First-principles data

Crystal & Symmetry & System & Theory & Remark & Atomic volume [Å³/atom] & measured \\
\hline
HfPb & #63 & - & r2SCAN & doubtful & 24.4 & - \\
TiTaGaC & #164 & (0001)-plane biaxial strain: -3% & MACE-MPA-0 (machine-learned potential) & - & 13.6 & - \\
BaLi2AgZn & #107 & - & r²SCAN+D3(BJ)+SOC & - & 24.3 & - \\
Mg2AlNO2 & Cmc21 & - & SevenNet-l3i5 (machine-learned potential) & - & 11.8 & - \\
fluorite-type PtAl2 & Fm-3m & - & r2SCAN & - & 17.1 & volume 17.20 Å³/atom (diffraction) \\
RbGaSbH & P3m1 & - & PBEsol & - & 25.5 & - \\
NaInSe2 & P-3m1 & -3% biaxial strain in the (0001) plane & PET-OMat-S (machine-learned potential) & - & 24.0 & unstrained NaInSe2 (R-3m): volume 23.79 Å³/atom (diffraction) \\
BaZn2SiSn & #107 & - & HSE06 & - & 23.3 & - \\
Cd2MgSeTe2 & #156 & - & PET-OMAD-S (machine-learned potential) & - & 31.7 & - \\
Na2YLiI5Br & #1 & - & HSE06 & - & 37.9 & - \\
Ca2In & #139 & - & rSCAN & - & 33.4 & Ca2In (Pnma): volume 32.53 Å³/atom (diffraction) \\
ZrPtZn & #63 & - & HSE06 & - & 17.4 & - \\
W3TaRh2 & #42 & - & r2SCAN & - & 16.0 & - \\
CuAl4 & R-3m & - & r2SCAN & - & 14.9 & - \\
ordered PbBrI0.25Cl0.75 & #8 & - & r²SCAN+rVV10 & - & 33.6 & - \\
ScRhPt2 & #123 & uniaxially strained by -1% along [100] & optB88-vdW & - & 15.7 & - \\
TiNb & #227 & - & PBEsol & - & 17.0 & - \\
ordered TlGaSe1.5Te0.5 & #160 & (0001)-plane biaxial strain: +2.4% & BEEF-vdW & - & 33.7 & - \\
titanium arsenide & #194 & - & MS0 & - & 17.1 & - \\
YGaCu2Te4 & #10 & - & PET-OMat-S (machine-learned potential) & - & 27.4 & - \\
Ca3SiS & #74 & - & PBEsol+D3(BJ) & - & 26.3 & - \\
rock-salt aluminum antimonide & - & - & HSE03 & - & 23.3 & AlSb (F-43m): volume 28.86 Å³/atom (diffraction) \\
Al2NP & #160 & external pressure of 5 GPa & r²SCAN0 & - & 14.2 & - \\
HgTe & F-43m & - & rSCAN & - & 35.7 & volume 34.01 Å³/atom (diffraction) \\